WC predicts that InCuSb (F-43m) (remark: doubtful) has a mean Fermi velocity of 9.825 10⁵ m/s.
GGA-PBEsol gives hcp Co (P63/mmc) (-1.6% [1-100] uniaxial strain) (remark: doubtful) a mean Fermi velocity of 3.449 10⁵ m/s.
HSE06 gives YAgCuSn (F-43m) (remark: doubtful) a mean Fermi velocity of 9.930 10⁵ m/s.
rVV10 predicts that I (I4/mmm) (remark: doubtful) has a mean Fermi velocity of 12.17 10⁵ m/s.
rSCAN gives AuVTe2 (R-3m) (at a pressure of 15 GPa) (remark: doubtful) a mean Fermi velocity of 2.919 10⁵ m/s.
optB88-vdW predicts that In2CuSn (Fm-3m) (at a pressure of 4 GPa) (remark: doubtful) has a mean Fermi velocity of 8.125 10⁵ m/s.
LDA predicts that CoNi3 (P-6m2) (+1.5% biaxial strain in (0001), no Poisson relaxation) has a mean Fermi velocity of 2.406 10⁵ m/s, a spin polarisation near the Fermi level of -76.45 %, a largest spin moment on one atom of 1.659 μB, an energy relative to the unstrained cell of 8.617 meV/atom and a mean in-plane stress, positive in tension of 8.448 GPa. Experiment gives unstrained CoNi3 (alloy, Fm-3m) an ordered moment of 1.9 μB (for Co, neutron diffuse scattering).
HSE06 predicts that PdNiAuIn (Pmmm) (remark: doubtful) has a mean Fermi velocity of 7.075 10⁵ m/s.